We ran HSE06@PBE on MgZn3Te4 (I-42m) (+0.8% uniaxial strain along [110]) and found that its calculated smallest direct gap is 2.288 eV. Experimentally, unstrained MgZn3Te4 (alloy, F-43m) has a band gap of 2.4 eV (UV-vis-NIR transmittance).

We ran HSE06 on ordered GeS₁.₇₅Se₀.₂₅ (P3m1, no. 156) (+1% equibiaxial strain in (0001)) (remark: doubtful: the step to a band edge, which was taken from another method's bands, may not hold here) and found that its calculated smallest direct gap is 1.351 eV.

When Mg2SSe (P3m1) is calculated with HSE03, the calculated smallest direct gap is 3.675 eV.

When CdS (P63/mmc) is calculated with HSE06, the calculated smallest direct gap is 1.787 eV. When CdS (P63mc) is measured, the band gap is 2.5 eV (298 K).

When Ca₃BN₃ (P4/mmm, no. 123) (+2.25% uniaxial deformation along [100]) is calculated with r2SCAN, the calculated smallest direct gap is 0.755 eV.

When ordered PdTe₀.₅Se₀.₅S (Pc, no. 7) is calculated with HSE06, the calculated smallest direct gap is 1.663 eV.

We ran LDA on Zn₂HfSnO₆ (R3, no. 146) and found that its calculated smallest direct gap is 2.658 eV.

We ran HSE06 on ordered Sn₀.₇₅Si₀.₂₅C (P-43m, no. 215) and found that its calculated smallest direct gap is 2.487 eV.